Simulation summary

| Formula | Symmetry | Functional | Cell volume per atom [Å³ per atom] | experiment |
|---|---|---|---|---|
| lanthanum gallate | I4/mcm | DFT (PBEsol) | 11.6 | LaGaO3 (Pnma): volume 11.74 Å³/atom (diffraction) |
| ferroelectric orthorhombic hafnium dioxide | - | CHGNet 0.3.0 (machine-learned potential) | 11.3 | HfO2 (P21/c): volume 11.53 Å³/atom (diffraction) |